At the MACE-MPA-0 (machine-learned potential) level, rhombohedral MoN₂Ti (#166) shows a Hill shear modulus of 114.0 GPa, a Hill-averaged Young's modulus of 301.0 GPa, an elastic stiffness c11 of 445.1 GPa, an elastic stiffness c12 of 195.2 GPa, an elastic stiffness c13 of 206.7 GPa and an elastic stiffness c33 of 398.3 GPa.
According to PET-OMAD-S (machine-learned potential), monoclinic BeBiPSn (#9) has a Hill shear modulus of 28.79 GPa, a Hill-averaged Young's modulus of 73.95 GPa, a polycrystalline Poisson's ratio ν (Hill average) of 0.284, a polycrystalline longitudinal sound velocity of 3.882 km s⁻¹, a S-wave velocity of the polycrystalline material of 2.131 km s⁻¹ and a ΘD (elastic) of 244.9 K.
According to PET-OMat-S (machine-learned potential), monoclinic AsCaLi₂P (#8) has a Hill shear modulus of 29.56 GPa, a Hill-averaged Young's modulus of 73.40 GPa, a highest Γ-point phonon frequency of the simulation cell of 431.2 cm⁻¹, an energy difference ΔE with respect to the I4mm ordered configuration of -4.528 meV atom⁻¹, a polycrystalline Poisson's ratio ν (Hill average) of 0.242 and a polycrystalline longitudinal sound velocity of 5.448 km s⁻¹.
At the SevenNet-0 (machine-learned potential) level, tetragonal B₂CoFe₂ (#127) (remark: doubtful: it relaxed to a cell whose proportions differ from the given one's by over 8%) shows a Hill shear modulus of 108.0 GPa, a Hill-averaged Young's modulus of 283.9 GPa, an elastic stiffness c11 of 398.5 GPa, an elastic stiffness c12 of 221.5 GPa, an elastic stiffness c13 of 194.6 GPa and an elastic stiffness c33 of 309.6 GPa.
According to MACE-MPA-0 (machine-learned potential), monoclinic CdSSeSn (#10) has a Hill shear modulus of 19.60 GPa, a Hill-averaged Young's modulus of 52.84 GPa, a polycrystalline Poisson's ratio ν (Hill average) of 0.348, a polycrystalline longitudinal sound velocity of 3.808 km s⁻¹, a S-wave velocity of the polycrystalline material of 1.837 km s⁻¹ and a ΘD (elastic) of 211.8 K.
At the PET-OMat-S (machine-learned potential) level, orthorhombic Cr₃Ge₂V₃ (#25) shows a Hill shear modulus of 107.3 GPa, a Hill-averaged Young's modulus of 272.9 GPa, a polycrystalline Poisson's ratio ν (Hill average) of 0.272, a polycrystalline longitudinal sound velocity of 6.789 km s⁻¹, a S-wave velocity of the polycrystalline material of 3.802 km s⁻¹ and a ΘD (elastic) of 540.1 K.
According to PET-OMat-S (machine-learned potential), monoclinic Ga₂Hf₇O₆ (#12) has a Hill shear modulus of 80.66 GPa, a Hill-averaged Young's modulus of 207.5 GPa, a polycrystalline Poisson's ratio ν (Hill average) of 0.287, a polycrystalline longitudinal sound velocity of 4.834 km s⁻¹, a S-wave velocity of the polycrystalline material of 2.644 km s⁻¹ and a ΘD (elastic) of 362.1 K.
At the r2SCAN+D3(BJ) level, rhombohedral BaBrPb (#166) shows a Hill shear modulus of 12.64 GPa, a Hill-averaged Young's modulus of 33.27 GPa, an elastic stiffness c11 of 48.70 GPa, an elastic stiffness c12 of 28.72 GPa, an elastic stiffness c13 of 22.35 GPa and an elastic stiffness c33 of 34.22 GPa.
At the PET-OMat-S (machine-learned potential) level, Ru5NiAl6 (Cmmm) shows a Hill shear modulus of 101.8 GPa, a Hill-averaged Young's modulus of 258.7 GPa, a polycrystalline Poisson's ratio ν (Hill average) of 0.271, a polycrystalline longitudinal sound velocity of 6.553 km s⁻¹, a S-wave velocity of the polycrystalline material of 3.675 km s⁻¹ and a ΘD (elastic) of 513.6 K.
According to PET-OMAD-S (machine-learned potential), monoclinic Al₄GaN₂P₄Sb (#8) has a Hill shear modulus of 42.80 GPa, a Hill-averaged Young's modulus of 111.1 GPa, a polycrystalline Poisson's ratio ν (Hill average) of 0.297, a polycrystalline longitudinal sound velocity of 6.488 km s⁻¹, a S-wave velocity of the polycrystalline material of 3.483 km s⁻¹ and a ΘD (elastic) of 444.3 K.
According to MACE-MPA-0 (machine-learned potential), Pt3AlNi4 (Pmm2) has a Hill shear modulus of 69.13 GPa, a Hill-averaged Young's modulus of 186.9 GPa, a polycrystalline Poisson's ratio ν (Hill average) of 0.352, a polycrystalline longitudinal sound velocity of 4.764 km s⁻¹, a S-wave velocity of the polycrystalline material of 2.275 km s⁻¹ and a ΘD (elastic) of 322.6 K.
According to MACE-MPA-0 (machine-learned potential), orthorhombic GaMnSi (#62) has a Hill shear modulus of 77.01 GPa, a Hill-averaged Young's modulus of 192.3 GPa, a polycrystalline Poisson's ratio ν (Hill average) of 0.249, a polycrystalline longitudinal sound velocity of 5.813 km s⁻¹, a S-wave velocity of the polycrystalline material of 3.362 km s⁻¹ and a ΘD (elastic) of 479.9 K.
According to PET-OMat-S (machine-learned potential), tetragonal BaNiO₅PdY (#99) has a Hill shear modulus of 47.35 GPa, a Hill-averaged Young's modulus of 125.7 GPa, an elastic stiffness c11 of 240.9 GPa, an elastic stiffness c12 of 131.3 GPa, an elastic stiffness c13 of 64.81 GPa and an elastic stiffness c33 of 148.2 GPa.
According to PET-OMat-S (machine-learned potential), Ta2HfSiC4 (P3m1) has a Hill shear modulus of 60.58 GPa, a Hill-averaged Young's modulus of 163.6 GPa, an elastic stiffness c11 of 277.3 GPa, an elastic stiffness c12 of 126.2 GPa, an elastic stiffness c13 of 149.4 GPa and an elastic stiffness c33 of 235.6 GPa.
At the PET-OMat-S (machine-learned potential) level, tetragonal NiRe₅ (#123) shows a Hill shear modulus of 140.8 GPa, a Hill-averaged Young's modulus of 366.4 GPa, an elastic stiffness c11 of 517.7 GPa, an elastic stiffness c12 of 193.4 GPa, an elastic stiffness c13 of 239.5 GPa and an elastic stiffness c33 of 390.8 GPa.
According to DFT-r2SCAN, rhombohedral Fe₃RhSi₄ (#146) (remark: doubtful) has a Hill shear modulus of 69.44 GPa, a Hill-averaged Young's modulus of 187.5 GPa, an elastic stiffness c11 of 306.6 GPa, an elastic stiffness c12 of 187.5 GPa, an elastic stiffness c13 of 127.6 GPa and an elastic stiffness c33 of 374.8 GPa.
At the PET-MAD-S 1.6 (machine-learned potential) level, tetragonal NbSnZn₂ (#123) shows a Hill shear modulus of 47.10 GPa, a Hill-averaged Young's modulus of 122.9 GPa, an elastic stiffness c11 of 156.1 GPa, an elastic stiffness c12 of 89.16 GPa, an elastic stiffness c13 of 80.06 GPa and an elastic stiffness c33 of 138.0 GPa.
According to PET-OMat-S (machine-learned potential), tetragonal CrLiNaO₄ (#82) has a Hill shear modulus of 11.10 GPa, a Hill-averaged Young's modulus of 29.84 GPa, an elastic stiffness c11 of 43.32 GPa, an elastic stiffness c12 of 23.83 GPa, an elastic stiffness c13 of 27.53 GPa and an elastic stiffness c33 of 43.27 GPa.
According to MACE-MPA-0 (machine-learned potential), MnRhCoAl (P-43m) has a Hill shear modulus of 90.74 GPa, a Hill-averaged Young's modulus of 234.1 GPa, a highest Γ-point phonon frequency of the simulation cell of 348.9 cm⁻¹, an energy difference ΔE with respect to the F4̄3m ordered configuration of 31.41 meV atom⁻¹, a polycrystalline Poisson's ratio ν (Hill average) of 0.290 and a polycrystalline longitudinal sound velocity of 6.255 km s⁻¹.
According to Stillinger-Weber (force field), wurtzite HgSe has a Hill shear modulus of 18.83 GPa, a Hill-averaged Young's modulus of 50.37 GPa, an elastic stiffness c11 of 78.14 GPa, an elastic stiffness c12 of 40.25 GPa, an elastic stiffness c13 of 36.44 GPa and an elastic stiffness c33 of 81.96 GPa. In the lab, HgSe (F-43m) shows a shear modulus of 14.8 GPa (isotropic average of measured elastic constants).
At the SevenNet-l3i5 (machine-learned potential) level, monoclinic ordered In₀.₂Al₀.₄Ga₀.₄Sb₀.₆As₀.₄ (#8) shows a Hill shear modulus of 20.54 GPa, a Hill-averaged Young's modulus of 53.88 GPa, a polycrystalline Poisson's ratio ν (Hill average) of 0.311, a Vickers hardness predicted by an empirical model of 3.102 GPa, a polycrystalline longitudinal sound velocity of 3.954 km s⁻¹ and a S-wave velocity of the polycrystalline material of 2.069 km s⁻¹.
At the rVV10 level, orthorhombic BrFPb (#63) shows a Hill shear modulus of 9.38 GPa, a Hill-averaged Young's modulus of 24.76 GPa and a polycrystalline Poisson's ratio ν (Hill average) of 0.319.
At the SevenNet-0 (machine-learned potential) level, tetragonal CrMn₄Si₃ (#140) shows a Hill shear modulus of 44.11 GPa, a Hill-averaged Young's modulus of 121.0 GPa, an elastic stiffness c11 of 228.7 GPa, an elastic stiffness c12 of 130.2 GPa, an elastic stiffness c13 of 111.9 GPa and an elastic stiffness c33 of 249.0 GPa.
At the PET-OMat-S (machine-learned potential) level, Cu3BrI2 (Imm2) shows a Hill shear modulus of 12.92 GPa, a Hill-averaged Young's modulus of 35.10 GPa, a polycrystalline Poisson's ratio ν (Hill average) of 0.358, a polycrystalline longitudinal sound velocity of 3.256 km s⁻¹, a S-wave velocity of the polycrystalline material of 1.530 km s⁻¹ and a ΘD (elastic) of 172.4 K.